compound; space group; system; theory; remark; result; experimental value
ZrMn₄Si₂; P4₂/mnm, No. 136; -; DFT (PBE); -; "a-axis lattice constant 6.851 Å; cell parameter along the c axis 3.835 Å"; -
Na5LiS6; Amm2; at 1 GPa; HSE06@PBE; -; theoretical VBM–CBM gap 1.8 eV; -
BaGe₆N₈; Imm2, No. 44; -; PET-MAD-S 1.6 (machine-learned potential); -; "polycrystalline shear modulus in the Voigt-Reuss-Hill approximation 75.50 GPa; VRH Young's modulus 187.9 GPa; Hill-averaged Poisson ratio 0.245; aggregate compressional wave velocity VP 6.379 km/s; aggregate shear-wave velocity VS 3.709 km/s; Debye temperature ΘD from the average sound velocity 510.6 K"; -
KLiBi₂O₆; R3, No. 146; -; MACE-MPA-0 (machine-learned potential); -; lowest q = 0 optical phonon frequency ν_opt (minus sign if imaginary) 87.57 cm-1; -
CdHgZn₂S₄; P3m1, No. 156; -; MACE-MPA-0 (machine-learned potential); -; bulk modulus B0 56 GPa; -
ordered Mg₀.₅Hg₀.₅S; P-4m2, No. 115; -; DFT (PBE); -; theoretical Eg (direct) 1.082 eV; -
cubic perovskite calcium metastannate; -; -; revTPSS; doubtful; mh* (harmonic average over directions) 1.011 m0; -
anhydrous beryllium sulfate; I-4, No. 82; -; DFT (r2SCAN); -; "polycrystalline shear modulus in the Voigt-Reuss-Hill approximation 36.68 GPa; VRH Young's modulus 82.26 GPa; C11 88.54 GPa; C12 -22.07 GPa; C13 29.56 GPa"; -
gamma-phosphorus(V) nitride; -; -3.6% biaxial strain in the (001) plane; PBE+D3(BJ); -; effective mass of electrons 1.26 m0; -
HoAgS₂; I4₁/amd, No. 141; -; DFT (PBEsol); -; enthalpy of formation -1.3 eV per atom; -
KCdWNbO₆; F-43m, No. 216; -; DFT-LDA; -; DOS near EF (about ±0.2 eV) 0.267 states/eV per atom; -
CaSnO2I2; P4mm; at 2 GPa; DFT-LDA; -; DOS near EF (about ±0.2 eV) 0.394 states/eV per atom; -
HfSnS₂Se₂; -; 2D sheet, +3% biaxial strain in its plane; DFT (PBE); -; "mean nearest-neighbor separation 2.570 Å; out-of-plane distance between the outermost atoms 3.133 Å; shortest S–neighbor distance in the first coordination shell 2.462 Å; first-shell S bond distance (max.) 3.305 Å"; -
15R-ZnS; R3m; -; DFT (PBE); -; theoretical Eg (direct) 2.040 eV; ZnS (zincblende, F-43m): band gap = 3.54 eV (300 K, direct)
WMoSe₂Te₂; P-6m2, No. 187; -; rev-vdW-DF2; doubtful; theoretical VBM–CBM gap 0.5 eV; -
La₃Si₂N₃O₄; Immm, No. 71; +0.75% biaxial strain in the (001) plane; DFT (PBE); -; "first-shell Si bond distance (max.) 1.892 Å; strain along the (001) plane normal -0.837 %"; -
ZrNiGe₂; Immm, No. 71; -; DFT (PBE); -; "DOS near EF (about ±0.2 eV) 0.563 states/eV per atom; average vF 4.168 10⁵ m/s"; -
Hg₃NF₃; Pm-3m, No. 221; -; DFT (PBE); -; DOS near EF (about ±0.2 eV) 0.106 states/eV per atom; -
fcc cobalt metal; -; -; DFT (PBEsol); -; "C12 194.0 GPa; C44 169.0 GPa; largest local magnetic moment (spin contribution) 1.732 μ_B; Hill-averaged Poisson ratio 0.286; aggregate compressional wave velocity VP 6.564 km/s; aggregate shear-wave velocity VS 3.592 km/s"; "C12 = 160 GPa (298 K), C44 = 92 GPa (298 K), Poisson's ratio = 0.337 (β (fcc), 298 K); Co (P63/mmc): longitudinal speed of sound = 5.73 km/s (polycrystal), transverse speed of sound = 3.1 km/s (293 K); Co (cubic close-packed (fcc), nanocrystalline, Fm-3m): ordered moment = 1.8 μB (film, 21.6 nm, for Co, 300 K, SQUID magnetometry)"
defect chalcopyrite mercury indium selenide; -; +1.5% biaxial strain in the (001) plane; DFT (r2SCAN); -; volume per atom 30 Å^3/atom; unstrained HgIn2Se4 (I-4): volume = 28.00 Å³/atom (diffraction)
Zn₃S₂Se; P3m1, No. 156; at 6 GPa; DFT (PBEsol); -; effective mass of electrons 0.16 m0; -
ordered Ba₀.₇₅Ca₀.₂₅Br₂; Pm-3m, No. 221; -; PET-MAD-S 1.6+D3(BJ) (machine-learned potential); without LO-TO splitting; maximum zone-center phonon frequency (no LO-TO splitting) 147 cm-1; -
cubic perovskite cesium calcium tribromide; Pm-3m, No. 221; at 6 GPa; DFT (PBE); -; volume per atom 32 Å^3/atom; -
Li₂Ni₃TaO₈; R-3m, No. 166; -; DFT (r2SCAN); -; net magnetization 0.2 μ_B/atom; -
CsPbBr₂Cl; P4/mmm, No. 123; +1.6% biaxial strain in the (100) plane; PBEsol0; -; theoretical VBM–CBM gap 3.2 eV; unstrained CsPbBr2Cl (alloy, Pnma): band gap = 2.59 eV
GeSi2; P-3m1; -1.2% biaxial strain in the (0001) plane; GFN1-xTB (tight binding); -; volume per atom 22 Å^3/atom; -
SnSiO4; C2; at 4 GPa; PBE+D3(BJ); -; theoretical VBM–CBM gap 3.0 eV; -
ordered Hf₀.₅Zr₀.₅N; P-6m2, No. 187; -; DFT (PBEsol); -; bulk modulus B0 275 GPa; -
Hf₂CoPt₃Si₄; P-4m2, No. 115; +4.5% biaxial strain in the (001) plane; DFT (PBE); -; "DOS near EF (about ±0.2 eV) 0.525 states/eV per atom; spin polarization P close to the Fermi level -8.67 %; largest local magnetic moment (spin contribution) 0.943 μ_B; strain energy Es 26.38 meV per atom; direction-averaged in-plane stress σip (positive for tension) 5.904 GPa"; -
RuCoNi; I4mm, No. 107; -; SevenNet-l3i5 (machine-learned potential); -; "polycrystalline shear modulus in the Voigt-Reuss-Hill approximation 91.45 GPa; VRH Young's modulus 243.5 GPa; C11 381.7 GPa; C12 111.7 GPa; C13 221.8 GPa; C33 297.1 GPa"; -
HfZrNbS₆; P3m1, No. 156; +1.2% biaxial strain in the (0001) plane; PBE+D3(BJ); -; "a-axis lattice constant 3.562 Å; cell parameter along the c axis 17.09 Å; crystallographic density Dx 4.905 g cm⁻³; mean nearest-neighbor separation 2.528 Å; shortest S–neighbor distance in the first coordination shell 2.514 Å; first-shell S bond distance (max.) 2.544 Å"; -
Ga4TeSe2S; P3m1; -; PBE+D3; -; mh* (harmonic average over directions) 0.558 m0; -